First-principles data

VWSSe3 (space group #156) by rev-vdW-DF2 -> energy of formation -0.60 eV/atom
TiMgCl6 (space group #148) by DFT-LDA (remark: doubtful: it includes the strain energy of another functional's geometry) -> energy of formation -1.84 eV/atom
GaTaTiC (space group #164) by PET-MAD-S 1.6 (machine-learned potential) -> shear modulus (Hill average) 106.4 GPa, Young's modulus (Hill average) 260.6 GPa, elastic constant C11 276.7 GPa, elastic constant C12 82.16 GPa, elastic constant C13 100.3 GPa, elastic constant C33 307.8 GPa
Cd2AgV (space group #123), keeping the VCuCd2 lattice by DFT (PBEsol) -> density of states within about 0.4 eV of the Fermi level 0.676 states/eV per atom, largest spin moment on one atom 2.366 μB
InGaB2As4 (space group P1), +1.5% biaxial strain in the (001) plane by GW (G0W0 from HSE06) -> calculated smallest direct gap 0.662 eV
Al4GaP5 (space group #119) by MACE-MPA-0 (machine-learned potential) -> elastic constant C44 60.43 GPa, Poisson's ratio (Hill average) 0.296, Vickers hardness (empirical estimate) 6.596 GPa, longitudinal speed of sound in a polycrystal 7.525 km/s, transverse speed of sound in a polycrystal 4.050 km/s, elastic Debye temperature 490.0 K
Mn3VTa2 (space group #194) by MACE-MPA-0 (machine-learned potential) -> shear modulus (Hill average) 58.40 GPa, Young's modulus (Hill average) 161.0 GPa, elastic constant C11 332.4 GPa, elastic constant C12 178.5 GPa, elastic constant C13 172.6 GPa, elastic constant C33 284.9 GPa
ZrTi5VN7 (space group #160) by r2SCAN-L -> density of states within about 0.4 eV of the Fermi level 0.473 states/eV per atom
InAg2AsTe4 (space group #82) by DFT-LDA -> calculated band gap 0.44 eV
orthorhombic antiperovskite Sr3SiO by PBEsol0 -> calculated band gap 1.34 eV; vs experiment: band gap = 0.84 eV (powder, diffuse reflectance)
C30H18 (space group C2/c) by AK13 -> calculated smallest direct gap 1.462 eV
C2F3N (space group #14), at 1.5 GPa by r2SCAN+D3(BJ) -> volume 12.6 Å³/atom
β-CuCNS (space group R3m), +1.6% uniaxial strain along [11-20], other dimensions held by DSH -> calculated smallest direct gap 4.819 eV; vs experiment: CuCNS (rhombohedral beta-CuCNS, R3m): smallest direct gap = 3.84 eV (film, UV-vis absorption)
Au2PtMg3 (space group #123) by r2SCAN meta-GGA -> bulk modulus 104 GPa
Ga3ZnIr4Ca2 (space group #115) by HSE06 hybrid DFT -> density of states within about 0.2 eV of the Fermi level 0.263 states/eV per atom
TiSnPt2S8 (space group P2/m) by r2SCAN+rVV10 -> energy of formation -0.77 eV/atom